Calculated properties

triclinic La8Si5ON14 in P-1
functional: hybrid DFT (HSE06)
calculated Eg: 3.40 eV

tetragonal Sr5O4 in I4/m
functional: r2SCAN + SOC
r2SCAN gap with SOC: 0.09 eV

monoclinic Pb2InBr5 in P21/c
functional: r2SCAN+rVV10 shifted to the HSE06 gap
E_onset (direct absorption, α = 1/μm): 3.27 eV
calculated onset energy in excess of the band gap Eg: 0.19 eV
E_onset (direct absorption, α = 10/μm): 3.53 eV
α at 589 nm (direct transitions only): 0.00 per μm
ideal PCE at 0.5 μm absorber thickness (direct transitions only): 2.4 %

monoclinic Ba3Ni2P4 in C2/m
functional: DFT (r2SCAN)
cell volume per atom: 23.9 Å³ per atom

monoclinic LiHgAsCl6 in C2
functional: r2SCAN+rVV10
electron effective mass along a direction 4° from [101]: 0.36 m_0
electron effective mass along a direction 2° from [10−1]: 0.82 m_0
me*[010]: 1.1 m_0

Na2C2 in Immm
functional: DFT (r2SCAN)
calculated Eg: 3.79 eV

tetragonal Ti6Ga2N in P4/mmm
functional: DFT (r2SCAN)
normalized volume derivative of the magnetic moment, (V/M)(dM/dV): 2.66
bulk modulus −V(∂P/∂V): 141 GPa

tetragonal BaInGa3 in I4mm
functional: DFT (r2SCAN)
smallest gallium–gallium separation d_min: 2.68 angstrom
nearest-neighbour In–Ga distance: 2.75 angstrom
nearest-neighbour Ba–Ga distance: 3.55 angstrom

NaBaNpBr6 in P-31c
functional: r2SCAN+rVV10
saturation magnetization: 0.14 T

orthorhombic HfO2 (hafnium dioxide) in Pbcn
functional: DFT (r2SCAN)
B/G ratio: 2.31
speed of longitudinal sound waves: 5.63 km/s
transverse acoustic velocity: 2.95 km/s
Debye sound velocity vD: 3.30 km/s
Debye temperature: 426 K
minimum lattice thermal conductivity κ_min: 1.2 W/m-K
experiment: HfO2 (P21/c): Debye temperature 484 K (polycrystal, from elastic constants, from sonic-resonance elastic moduli)

AgPtF6 in P-1
functional: DFT (r2SCAN)
onset of opposite-spin states below the top of the valence band: 0.14 eV
conduction band edge splitting ΔEc between spin channels: 2.33 eV

monoclinic Zr7In3 in C2/m
functional: DFT (r2SCAN)
elastic stiffness C46: 9.0 GPa